Computed values

At the BEEF-vdW level, Mg2Cu (Fddd) shows a lattice constant a of 5.313 Å, a b-axis lattice constant of 9.113 Å and a unit cell dimension c of 18.444 Å. Measurements on it find a = 9.07 Å (oF48, on the paper's own axes). According to PBE, Rb2CuVS4 (Fddd) has a lattice constant a of 5.453 Å, a b-axis lattice constant of 13.671 Å and a unit cell dimension c of 24.019 Å. As measured, it has a = 5.448, b = 13.31, c = 23.431 Å (293 K, diffraction, on the paper's own axes).